With PBE, we obtain for face-centered cubic elemental silver (5 GPa) a volume of 17.0 Å³ per atom. In the lab, Ag (Fm-3m) at ambient pressure shows a volume of 16.87 Å³/atom (diffraction).
With PET-OMat-S (machine-learned potential), we obtain for orthorhombic FeRhPtAl [Pmmm] a formation energy of -0.56 eV per atom.
With PBEsol, we obtain for AgCuCoSn [F-43m] (at 10 GPa) a volume of 13.8 Å³ per atom.
With PBEsol, we obtain for cubic rubidium hexabromostannate(IV) (2 GPa) a lattice constant a of 10.26 Å, a density of 4.732 g/cm³, a mean distance to the nearest neighbour of 2.824 Å, a shortest distance from Sn to its first shell of neighbours of 2.594 Å, a longest distance from Sn to its first shell of neighbours of 2.594 Å and a change in volume of -9.958 %. As measured, Rb2SnBr6 (Fm-3m) at ambient pressure has a = 10.678 Å (powder X-ray diffraction).
With PBE, we obtain for double perovskite Ba2ZnMoO6 a volume of 13.8 Å³ per atom.
With MS2, we obtain for a 2D form of PbGeS2Se2 a density of states within about 0.2 eV of the Fermi level of 0.223 states/eV per atom.
With PBE+U, we obtain for Pb2SnTiO6 [Fm-3m] (at 1.5 GPa) a calculated smallest direct gap of 2.663 eV.
Calculations on CdMnSSe [P3m1] (spins ferromagnetic) with HSE06 yield a calculated band gap of 1.42 eV.
With PET-OMat-S (machine-learned potential), we obtain for hexagonal NbCoSi [P-62m] an elastic constant C44 of 132.3 GPa, a Poisson's ratio (Hill average) of 0.301, a longitudinal speed of sound in a polycrystal of 6.612 km/s, a transverse speed of sound in a polycrystal of 3.528 km/s and an elastic Debye temperature of 492.0 K.
Calculations on monoclinic Ag9In2Sn [P2/m] with PBEsol yield a density of states within about 0.4 eV of the Fermi level of 0.293 states/eV per atom.
With PBE+D3(BJ), we obtain for monoclinic MoReSe4 [Cm] (at the lattice parameters of MoReTe4) a mean distance to the nearest neighbour of 2.541 Å and a mean distance from the Se site to its 3 nearest neighbours of 2.560 Å.
With GFN1-xTB (tight binding), we obtain for wurtzite indium(III) nitride [P63mc] (-1.5% strain along [0001], no Poisson relaxation) (remark: without LO-TO splitting) a highest zone-center phonon frequency of 439 cm⁻¹. Experiment gives InN (F-43m) a highest zone-centre phonon of 457 cm⁻¹ (film, Raman scattering).